DFT results

[r²SCAN+rVV10] TiCr2C2Cl2 [P-3m1]: V/N = 13.7 Å^3/atom
[HSEsol] AlKSe2 [No. 15]: E_form = -1.29 eV per atom
[r²SCAN] Cl2Cu5O8Se2 [No. 2]: V/N = 14.3 Å^3/atom [experiment: Cl2Cu5O8Se2 (P21/c): volume 14.04 Å³/atom (diffraction)]
[GGA-PBE] B2 ErMg: modulus of elasticity in shear = 21 GPa, modulus of elasticity in tension = 54 GPa
[HSE] InKTe2 [No. 140]: calculated smallest direct gap = 2.01 eV
[r²SCAN] MgNi2 [No. 227]: density = 6.14 g cm⁻³, energy above the lowest-energy combination of other phases = -62 meV/atom, cohesive energy = 3.83 eV per atom, electronic density of states at the Fermi level N(EF) = 0.80 per eV per atom
[GGA-PBE] ZrPd2Zn [Fm-3m]: net magnetic moment μ = 0.00 Bohr magnetons per atom
[r²SCAN] B6FeTi4 [No. 65]: E_form = -0.94 eV per atom
[r²SCAN] NiPSb [No. 9]: E_form = -0.16 eV per atom
[r²SCAN] Mo2O8RbV [No. 164]: E_form = -2.30 eV per atom
[HSE] CaF4Sn [No. 129]: calculated energy gap = 4.21 eV
[HSE] RbSrTaO4 [P4/nmm]: E_form = -2.79 eV per atom
[GGA-PBE] Mg2(PO4)(OH) (magnesium hydroxyphosphate) [No. 2]: V/N = 11.2 Å^3/atom
[r²SCAN] KLaO2 [No. 141]: E_form = -2.79 eV per atom
[scattering in proportion to the density of states in r²SCAN with spin-orbit coupling] Cu2ZnGeTe4 [I-4], temperature: 300: undoped Seebeck coefficient at 300 K (scattering rate proportional to the DOS) = -66 μV K⁻¹
[HSE] Be3F2H4 [No. 5]: E_form = -1.14 eV per atom